Computed values

We ran GGA-PBEsol on Hg2CrAl3O8 (R-3m) and found that its net magnetic moment is 0.21 μB per atom.
We ran rVV10 on RuCo₂Ir₂ZnGa₂ (No. 99) and found that its net magnetic moment is 0.53 μB per atom.
When MnFe₂CoNi (No. 42) (+2% uniaxial strain along [010]) is calculated with vdW-DF2, the net magnetic moment is 1.41 μB per atom.
When CaSc₂FeS₆ (No. 148) is calculated with mTASK, the net magnetic moment is 0.41 μB per atom.
When TiInF₆ (No. 148) is calculated with GGA-PBEsol, the net magnetic moment is 0.12 μB per atom.
When Nb₃WCo₂Ge₃ (No. 38) is calculated with HSE, the net magnetic moment is 0.23 μB per atom.
We ran GGA-PBEsol on Ti2Co4CuRh (P4/mmm) (at 7.5 GPa) and found that its net magnetic moment is 0.10 μB per atom.
We ran rev-vdW-DF2 on Zn₂CrS₄ (No. 39) and found that its net magnetic moment is 0.29 μB per atom.
When Co2NiSn (P4/mmm) (on the lattice of Co2NiGa) is calculated with GGA-PBEsol, the net magnetic moment is 0.48 μB per atom.
We ran r²SCAN+SOC on SmCo₂P₂ (No. 139) (-0.8% uniaxial strain along [001]) (remark: doubtful: the cells may be in different spin or electronic states, so their differences needn't come from the stated change) and found that its net magnetic moment is 1.38 μB per atom.
When CaRhO3 (Cmcm) is calculated with r²SCAN, the net magnetic moment is 0.20 μB per atom.
When V₃ReS₆Se₂ (No. 44) is calculated with r²SCAN+D3(BJ), the net magnetic moment is 0.16 μB per atom.
When strontium iron niobate (No. 12) (-1.2% uniaxial strain along [010]) is calculated with HISS (remark: not the ground state), the net magnetic moment is 0.50 μB per atom.
When potassium cobalt fluoride (No. 123) (+1.5% uniaxial strain along [001]) is calculated with r²SCAN, the net magnetic moment is 0.00 μB per atom.
We ran rSCAN on Tl2MnGeTe4 (I-42m) and found that its net magnetic moment is 0.00 μB per atom.
We ran r²SCAN on Ni₂Fe (No. 10) (+3.6% shear strain between [010] and [001]) and found that its net magnetic moment is 1.42 μB per atom. As measured, unstrained Ni2Fe (alloy, Fm-3m) has a saturation moment per atom of 1.444 μB (2 K, SQUID).
We ran HISS on CrMoPt6 (P-6m2) and found that its net magnetic moment is 0.75 μB per atom.
We ran r²SCAN on Li₉Mg₂CoO₃ (No. 164) (remark: doubtful: the run may have ended in a false, metastable or unconverged electronic or spin state) and found that its net magnetic moment is 0.03 μB per atom.
When CsMnC₃N₃ (No. 225) (-0.75% uniaxial strain along [111]) is calculated with OFR2, the net magnetic moment is 0.12 μB per atom.
When SrCaZrVO₆ (No. 216) is calculated with r²SCAN, the net magnetic moment is 0.10 μB per atom.
We ran MVS on Pd₃Co₂In₂ (No. 12) (+3% biaxial strain in the (100) plane) and found that its net magnetic moment is 0.56 μB per atom.
We ran GGA-PBEsol on Fe5Pt3 (I-4m2) (at 6 GPa) and found that its net magnetic moment is 1.76 μB per atom.
We ran HSE on Co2Au10InSn3 (Cm) (spins ferromagnetic) (remark: doubtful: it relaxed to a cell whose proportions differ from the given one's by over 8%) and found that its net magnetic moment is 0.24 μB per atom.
We ran r²SCAN on SrCrFeP₂ (No. 119) and found that its net magnetic moment is 0.69 μB per atom.
We ran r²SCAN on Mn₅Ge₂ (No. 15) and found that its net magnetic moment is 2.53 μB per atom. In the lab, Mn5Ge2 (κ, low-temperature phase) shows a saturation moment per atom of 0.14 μB (100 K, N-type ferrimagnet, compensation point 395 K).
We ran HSE on FeCoNi₆ (No. 63) (+1% biaxial strain in the (010) plane) and found that its net magnetic moment is 1.19 μB per atom.
When Co₈Mn₃AlGa₄ (No. 221) is calculated with r²SCAN, the net magnetic moment is 0.92 μB per atom.
We ran LDA on CrNi₂AuN (No. 123) (remark: not the ground state) and found that its net magnetic moment is 0.47 μB per atom.
We ran r²SCAN+rVV10 on MnMoO4 (C2/c) (remark: not the ground state) and found that its net magnetic moment is 0.83 μB per atom.
We ran r²SCAN on Mo₄Cr₃WMn₄In₄ (No. 215) (remark: doubtful) and found that its net magnetic moment is 1.29 μB per atom.
We ran GGA-PBEsol on Ca₂IrPtO₆ (No. 164) (on the lattice of Ba2IrPtO6) and found that its net magnetic moment is 0.02 μB per atom.
When α-MnMoO4-type chromium vanadate (at 1.5 GPa) is calculated with HSE, the net magnetic moment is 0.50 μB per atom.